Computed values

[the Bethe-Salpeter equation (on r²SCAN's bands)] tetragonal lead sulphate (I4̄2m, no. 121), gap: HSE06: Bethe-Salpeter binding energy Eb of the first singlet exciton = 0.721 eV, energy separation from S1 to the first bright excitonic state = 0.000 meV, total oscillator strength f_tot of the first bright exciton = 8.68 per nm³, oscillator strength of the first bright exciton along its strongest polarization direction = 13.0 per nm³, E(S1) − E(T1) = 364.8 meV
[r²SCAN0] rock-salt caesium fluoride: E_f = -2.88 eV atom⁻¹ [experiment: formation enthalpy -127 kcal/mol (rock salt)]
[r²SCAN] VMnNi2Sb2 (I-42d): highest magnetic moment on any atom = 3.97 μ_B, Js = 0.69 T, abs(P(EF)) = 98 %, energetic preference for ferromagnetism over the lowest-lying alternative ordering = 56 meV per magnetic atom
[GGA-PBE] ZrNb2Si6 (C222): total magnetic moment per atom = 0.00 μ_B/atom
[r²SCAN] cubic Al1 Tc1 Ti2 (Fm3̄m, no. 225): E_f = -0.52 eV atom⁻¹
[r²SCAN] trigonal Ce1 O6 Pt2 (P3̄1m, no. 162): E_f = -1.61 eV atom⁻¹
[GGA-PBE] SrSO4 (I41/a): ρ = 3.83 g/cc, energy relative to competing phases = 52 meV per atom, cohesion energy = 5.03 eV atom⁻¹ [experiment: SrSO4 (celestite, Pnma): density 3.972 g/cm³ (single crystal, 298 K)]
[r²SCAN+U] monoclinic Cr1 I7 Mn2 (C2, no. 5): highest magnetic moment on any atom = 4.52 μ_B, Js = 0.36 T, energetic preference for ferromagnetism over the lowest-lying alternative ordering = 5.4 meV per magnetic atom
[an optimally tuned hybrid] berlinite (AlPO4) (P3121): theoretical band-gap energy = 10.18 eV [experiment: AlPO4 (phase not stated): optical gap 8.1 eV]
[r²SCAN+U] tetragonal Ga1 Mn1 O5 Sr2 (P4/nmm, no. 129): total magnetic moment per atom = 0.00 μ_B/atom
[r²SCAN] monoclinic niobium(IV) pyrophosphate (P2₁, no. 4): volume per atom = 14.1 Å³ per atom [experiment: NbP2O7 (Pa-3): volume 13.20 Å³/atom (diffraction)]
[HSE] CdCl2-type nickel dichloride: HSE06 band gap = 4.24 eV [experiment: band gap 4.7 eV (single crystal, 100 K, photoconductivity)]
[the learned potential PET-OMATPES, at its own relaxed structure and not DFT's] trigonal Cs6 Fe2 Ge5 Sb7 (P3m1, no. 156): volume after relaxation with a machine learning potential = 34.26 Å³ per atom, MLIP formation energy (MLIP-relaxed structures) = -0.257 eV atom⁻¹, ML-potential decomposition energy (negative if stable, all structures relaxed with the same potential) = 123 meV per atom
[r²SCAN] double perovskite NaBa₂ReO₆: volume per atom = 14.3 Å³ per atom [experiment: volume 14.18 Å³/atom (diffraction)]
[r²SCAN] tetragonal In1 Na1 Se4 Zn2 (I4̄2m, no. 121): volume per atom = 26.2 Å³ per atom
[r²SCAN+rVV10] tetragonal Nb1 O4 Tl1 (I4₁md, no. 109): total magnetic moment per atom = 0.00 μ_B/atom
[r²SCAN] Dy2Au3Si3 (Amm2): E_f = -0.73 eV atom⁻¹
[GGA-PBE] orthorhombic Hf2 O6 V1 (Fdd2, no. 43): highest magnetic moment on any atom = 0.79 μ_B, Js = 0.10 T, abs(P(EF)) = 100 %, energetic preference for ferromagnetism over the lowest-lying alternative ordering = 5 meV per magnetic atom
[HSE] orthorhombic Ag1 Au1 F8 Rb2 (Fmmm, no. 69): theoretical direct gap Eg^dir = 3.46 eV
[r²SCANh] LiCoPO4 (Pnma): highest magnetic moment on any atom = 2.62 μ_B, Js = 0.00 T, energetic preference for ferromagnetism over the lowest-lying alternative ordering = -7 meV per magnetic atom [experiment: ordered moment 3.35 μB (olivine, for Co), saturation moment per atom 0.5143 μB (olivine, orthorhombic, along b, pulsed-field magnetization)]
[DD-r²SCANH] hexagonal trisodium phosphide: theoretical band-gap energy = 1.60 eV
[HSE] monoclinic Rh1 Te4 Y3 (Cc, no. 9): theoretical direct gap Eg^dir = 1.05 eV
[HSE] Lu3Au3Sb4 (I-43d): theoretical direct gap Eg^dir = 1.20 eV
[r²SCAN] L21 ScNi₂Ga: G = 57 GPa, E = 150 GPa
[r²SCAN] hexagonal Sb3 Sn1 Zr5 (P6₃/mcm, no. 193): total magnetic moment per atom = 0.00 μ_B/atom
[HSE] triclinic Fe5 O12 Ti3 (P1, no. 1): HSE06 band gap = 1.56 eV
[r²SCAN] cubic F6 Na1 Tl2 Y1 (Fm3̄m, no. 225): total magnetic moment per atom = 0.00 μ_B/atom
[r²SCAN] cubic Fe1 Hf2 Ni1 (Fm3̄m, no. 225): volume per atom = 15.9 Å³ per atom
[r²SCAN] Mn8FeGe (I41/amd): highest magnetic moment on any atom = 3.77 μ_B, Js = 0.00 T, abs(P(EF)) = 0.0 %, energetic preference for ferromagnetism over the lowest-lying alternative ordering = -199 meV per magnetic atom
[r²SCAN+rVV10] orthorhombic Li2 Pt1 Se2 (Immm, no. 71): ρ = 5.85 g/cc, cohesion energy = 3.80 eV atom⁻¹
[r²SCAN] stannite Cu₂CdSnTe₄: total magnetic moment per atom = 0.00 μ_B/atom
[DD-r²SCANH with spin-orbit coupling] Pb2La2O7 (Imma): excess of the smallest direct bandgap over the fundamental bandgap at the DD-r2SCANH level = 0.00 eV